DFT results

PBEsol gives rhombohedral Mg5S3SeTe in R3m, #160 (remark: without LO-TO splitting) a highest-frequency Γ mode without LO–TO splitting of 388 1/cm.
PBEsol gives orthorhombic NiPd4 in Immm, #71 (remark: without LO-TO splitting) a highest-frequency Γ mode without LO–TO splitting of 224 1/cm.
GLLB-SC gives YWN3 in Pm a calculated Eg (direct) of 2.016 eV.
r2SCAN gives orthorhombic silver(III) oxide in Fdd2, #43 a cell length a of 10.49 angstrom, a lattice parameter b of 12.90 angstrom, a c-axis lattice parameter of 3.696 angstrom, a D_calc of 7.002 g/cm^3, a mean nearest-neighbor separation of 1.982 angstrom and an average distance d_avg from O to the 2 nearest atoms of 2.003 angstrom. In the lab, it shows a = 10.49, b = 12.869, c = 3.664 Å (diffraction, on the paper's own axes) and a density of 7.084 g/cm³.
HSE06 gives Zr3Cu2 in I4/mmm (remark: without LO-TO splitting) a highest-frequency Γ mode without LO–TO splitting of 221 1/cm.
r2SCAN predicts that tetragonal PtTi2 in I4/mmm, #139 has an average volume per atom of 15.9 Å^3/atom.
optB88-vdW gives chalcopyrite copper aluminum ditelluride an average volume per atom of 28.8 Å^3/atom.
r2SCAN+D3(BJ) gives trigonal Pt2S5SeZr in P3m1, #156 (remark: without LO-TO splitting) a highest-frequency Γ mode without LO–TO splitting of 346 1/cm.